formula; space group; method; result; observed
Cs2CdGe3S8; P212121, No. 19; HSEsol; calculated least direct gap 3.51 eV; band gap = 3.38 eV (orthorhombic)
alpha-LiAlSi2O6; -; HSE06+D3; bulk modulus 153 GPa; bulk modulus = 138.3 GPa (low-pressure clinopyroxene C2/c, single crystal, single-crystal X-ray diffraction compression)
α-ThC2; -; PBEsol; formation energy -0.25 eV per atom; formation enthalpy = -117.2 kJ/mol (monoclinic, 298 K)
rocksalt KBr; -; revPBE; volume 40.9 Å³ per atom; volume = 35.94 Å³/atom (diffraction)